Computed values

Compound & Symmetry & System & Method & Result & lab value \\
\hline
intermetallic V$_5$MnOs$_4$ & P4/mmm, tetragonal & in the unit cell of V$_5$MnFe$_4$ & HISS & average DOS within approximately ±0.2 eV of the Fermi level 0.855 states/eV per atom & - \\
scandium thallium indium selenide (Sc$_2$TlInSe$_4$) & P2/m, monoclinic & - & PET-MAD-S 1.6 (machine-learned potential) & ΔE$_f$ -1.4 eV/atom & - \\
CaPb2Hf3O9 & Cmmm & at 3 GPa & GW (G₀W₀@PBE) & calculated E$_g$ (direct) 3.804 eV & - \\
intermetallic Nb$_2$MnPt$_9$ & P4/mmm, tetragonal & - & PET-OMat-S (machine-learned potential) & V/N 16 Å³ per atom & - \\
intermetallic Co$_3$NiCu$_2$ & P4mm, tetragonal & -0.5% equibiaxial strain in (001) & DFT-PBEsol & average DOS within approximately ±0.2 eV of the Fermi level 0.984 states/eV per atom; spin polarization around the Fermi energy -66.16 %; maximum local spin moment 1.606 Bohr magnetons; E$_{strained}$ − E$_{unstrained}$ 0.364 meV per atom; average in-plane stress (tensile positive) -1.135 GPa & - \\
ordered LuTe$_{0.5}$S$_{0.5}$ & R$\bar{3}$m, rhombohedral & - & DFT-PBEsol & mass density 9.474 g/cc; mean nearest-neighbour distance 2.731 Å; a 3.934 Å; cell parameter along the c axis 19.99 Å; average Lu-site bond length (3 nearest neighbors) 2.632 Å & - \\
intermetallic YRu$_2$Cu$_3$ & P6/mmm, hexagonal & - & DFT (r2SCAN) & compression modulus 159 GPa & - \\
strontium metaniobate & P$\bar{3}$1m, trigonal & at 7.5 GPa & HSE06@PBE & calculated E$_g$ 5.7 eV & SrNb2O6 (P21/c) at ambient pressure: band gap = 4.18 eV (powder, UV-vis diffuse reflectance absorption edge) \\
intermetallic Co$_2$Ni$_2$AgAl$_5$ & P2/m, monoclinic & at 6 GPa & DFT (r2SCAN) & V/N 12 Å³ per atom & - \\
titanium disulfide & P6$_3$/mmc, hexagonal & - & r²SCAN+D3(BJ) & a 3.331 Å; cell parameter along the c axis 12.01 Å; mass density 3.223 g/cc; mean nearest-neighbour distance 2.435 Å & TiS2 (hexagonal, P-3m1): density = 3.22 g/cm³ \\
CrSe$_8$Te$_3$ & P$\bar{3}$m1, trigonal & - & rev-vdW-DF2 & V/N 25 Å³ per atom & - \\
scheelite-type samarium arsenate & - & +1.6% biaxial strain parallel to (001), zero out-of-plane strain & DFT-PBEsol & magnetization M 0.8 Bohr magnetons per atom & - \\
ordered RbMg$_{0.5}$Cd$_{0.5}$F$_3$ & Fm$\bar{3}$m, cubic & +2% equibiaxial strain in (001) & hybrid DFT (HSE06) & mass density 4.422 g/cc; mean nearest-neighbour distance 2.242 Å; shortest Rb–X distance (X in the first shell) 3.023 Å; d$_{max}$ from Rb to its first coordination shell 3.071 Å; (001) out-of-plane strain -1.238 % & - \\
Zr4TiVN6 & Amm2 & - & DFT (r2SCAN) & mass density 6.830 g/cc; mean nearest-neighbour distance 2.197 Å; a 5.394 Å; unit-cell edge length b 3.087 Å; cell parameter along the c axis 16.00 Å; average V-site bond length (6 nearest neighbors) 2.169 Å & - \\
zinc germanide (Zn$_3$Ge) & Immm, orthorhombic & - & BEEF-vdW & reflectance at 589 nm 80.14 %; real part of the complex refractive index at 589 nm 2.663; absorption index k at 589 nm 6.340; real part of the complex refractive index at 193 nm 0.313; absorption index k at 193 nm 2.012 & - \\
Mg3Be2Se4Te & Imm2 & - & DFT (r2SCAN) & electron effective mass m* 0.41 m_e & - \\